First-principles data

Within DFT-r2SCAN, In$_3$PSb$_2$ (space group I4/mmm) (under 3 GPa pressure) is found to have a lattice constant a of 4.124 Å, a cell length c of 17.48 Å, a density of 6.917 g cm⁻³, an average nearest-neighbour interatomic distance of 2.795 Å, a minimum first-shell distance around In of 2.664 Å and a longest In bond length in the first coordination shell of 3.119 Å. Experiment gives unstrained NbSi2 (CrSi2 type, P6222) a = 4.78, c = 6.57 Å. Experiment gives unstrained NbSi2 (P6222) a density of 5.69 g/cm³. hexagonal NbSi$_2$ ((0001) in-plane biaxial strain of -2.4%) was studied in DFT-r2SCAN, where its lattice constant a equals 4.678 Å, its cell length c equals 6.630 Å, its density equals 5.909 g cm⁻³, its average nearest-neighbour interatomic distance equals 2.576 Å, its minimum first-shell distance around Si equals 2.560 Å and its longest Si bond length in the first coordination shell equals 3.291 Å. AlN$_3$Sc$_2$ (space group C2/m) was studied in DFT (LDA), where its lattice constant a equals 10.13 Å, its length of lattice vector b equals 3.059 Å, its cell length c equals 8.625 Å, its density equals 4.368 g cm⁻³, its average nearest-neighbour interatomic distance equals 2.104 Å and its lattice angle β of the conventional cell equals 115.3 deg. Within DFT-PBEsol, Ba$_3$Nb$_2$O$_9$Pb (space group P6$_3$/mmc) ((0001) in-plane biaxial strain of +0.5%) is found to have a lattice constant a of 5.995 Å, a cell length c of 16.04 Å, a density of 6.312 g cm⁻³, an average nearest-neighbour interatomic distance of 2.154 Å, a minimum first-shell distance around O of 1.878 Å and a longest O bond length in the first coordination shell of 2.152 Å. As measured, IrMn (P4/mmm) has a = 2.726, c = 3.643 Å (diffraction). IrMn (space group P4/mmm) was studied in DFT (LDA), where its lattice constant a equals 2.607 Å, its cell length c equals 3.586 Å, its density equals 16.84 g cm⁻³, its average nearest-neighbour interatomic distance equals 2.571 Å, its minimum first-shell distance around Mn equals 2.571 Å and its longest Mn bond length in the first coordination shell equals 2.607 Å. ZnScZr2 (space group Pmm2) (at 6 GPa) was studied in DFT-PBEsol, where its lattice constant a equals 3.130 Å, its length of lattice vector b equals 5.054 Å, its cell length c equals 4.759 Å, its density equals 6.460 g cm⁻³, its average nearest-neighbour interatomic distance equals 2.845 Å and its mean bond length between the Zn site and its 12 nearest neighbours equals 3.037 Å. Within DFT-PBEsol, H2CdGeO4 (space group Pm) is found to have a lattice constant a of 4.575 Å, a length of lattice vector b of 3.040 Å, a cell length c of 5.140 Å, a density of 5.837 g cm⁻³, an average nearest-neighbour interatomic distance of 1.400 Å and a lattice angle β of the conventional cell of 92.51 deg. When HgK2O2 (I4/mmm) is measured, a = 3.92, c = 13.974 Å (diffraction). Within DFT-PBEsol, HgK$_2$O$_2$ (space group I4/mmm) is found to have a lattice constant a of 3.878 Å, a cell length c of 13.86 Å, a density of 4.952 g cm⁻³, an average nearest-neighbour interatomic distance of 2.225 Å, a minimum first-shell distance around K of 2.618 Å and a longest K bond length in the first coordination shell of 2.769 Å.